{"compound": "ZnHfN2", "space_group": "#156", "system": "[0001] axis strained uniaxially by +4.5%", "method": "evGW0@r2SCAN", "calculated band gap [eV]": 3.04}
{"compound": "antimony(III) oxide (Sb2O3)", "space_group": "#14", "system": "(010) in-plane biaxial strain of -3.6%, no out-of-plane cell relaxation", "experiment": "unstrained Sb2O3 (senarmontite, Fd-3m): band gap 4.2 eV", "method": "DFT (LDA)", "calculated band gap [eV]": 1.84}
{"compound": "calcium metavanadate (CaV2O6)", "space_group": "#12", "method": "PBE0", "calculated band gap [eV]": 5.20}
{"compound": "Ga7PAs6", "space_group": "#160", "method": "DFT-HSE06", "calculated band gap [eV]": 1.51}
{"compound": "gallium tantalate (GaTaO4)", "space_group": "#12", "experiment": "GaTaO4 (P2/c): band gap 4.61 eV (powder, diffuse reflectance)", "method": "DSH", "calculated band gap [eV]": 7.27}
{"compound": "Mg6ZnO7", "space_group": "#139", "system": "+2.4% isotropic strain within the (110) plane", "method": "DFT-HSE06", "calculated band gap [eV]": 4.45}
{"compound": "Mg2CdZnSe2S2", "space_group": "#5", "method": "DFT-HSE06", "calculated band gap [eV]": 3.01}
{"compound": "Sr2NiP", "space_group": "#38", "method": "DFT (LDA)", "calculated band gap [eV]": 0.00}